Computed values

We ran DFT (r2SCAN) on barium cerium(IV) phosphate (C2/m) and found that its net moment is 0.00 μB/atom. When ZnLa2Sb4 (P-4m2) is calculated with Ziman's formula (on r²SCAN's electron-phonon coupling, with PBEsol's spin-orbit correction), the rise of the phonon-limited resistivity with temperature at 300 K is 0.344 % per K. We ran r²SCAN+rVV10 on SnGeTe2 (R3m) and found that its bulk modulus is 36 GPa. When Mg2PbGeN4 (Pmn2_1) is calculated with Kwant, on bands from HSE06 with spin-orbit coupling, the peak forward tunnelling current is 1.7 log₁₀ of A/cm², the tunnelling resistance at zero bias is -3.4 log₁₀ of Ω cm² and the tunnelling current at a reverse bias of 0.3 V is 3.9 log₁₀ of A/cm². When Bi4O7 (P-1) is calculated with r²SCANh, the calculated band gap is 2.29 eV. Experiment gives Bi4O7 (P-1) a band gap of 1.82 eV (powder, UV-vis diffuse reflectance). When C14 Al2Hf is calculated with DFT (r2SCAN), the density is 7.53 g/cm³, the energy above competing phases is -51 meV/atom, the cohesive energy is 5.03 eV/atom and the states at Fermi level is 0.28 per eV per atom. Experimentally, Al2Hf (P63/mmc) has a density of 7.532 g/cm³ (X-ray). When PbIn2Pt9 (P4/mmm) is calculated with Eliashberg theory (on r²SCAN's linear response, with PBEsol's spin-orbit correction), the Sommerfeld coefficient γ in r2SCAN, with any correction for spin-orbit coupling is 16.54 mJ/(mol K²), the superconducting temperature by anisotropic Eliashberg theory in r2SCAN, with any correction for spin-orbit coupling is 0.0 K, the electron-phonon coupling λ is 0.28, the superconducting temperature by isotropic Eliashberg theory is 0.0 K, the product of λ and the phonons' mean square energy in r2SCAN, with any correction for spin-orbit coupling is 35 meV² and the logarithmic mean energy of the phonons that couple in r2SCAN, with any correction for spin-orbit coupling is 9.7 meV. When Mg2CdO3 (Cmc21) (temperature: 300) is calculated with DFT (r2SCAN), the lattice thermal conductivity in its best direction at 300 K by the Boltzmann equation in r2SCAN is 20.04 W/(m K), the mean lattice thermal conductivity with one isotope of each element at 300 K by the Boltzmann equation in r2SCAN is 17.89 W/(m K), the share of the heat-carrying phonons' scattering that is by four-phonon collisions at 300 K by the Boltzmann equation in r2SCAN is 7.4 %, the free path beyond which half of the heat is carried at 300 K by the Boltzmann equation in r2SCAN is 195.1 nm, the lattice thermal conductivity along a at 300 K by the Boltzmann equation in r2SCAN is 15.31 W/(m K) and the lattice thermal conductivity along b at 300 K by the Boltzmann equation in r2SCAN is 16.27 W/(m K).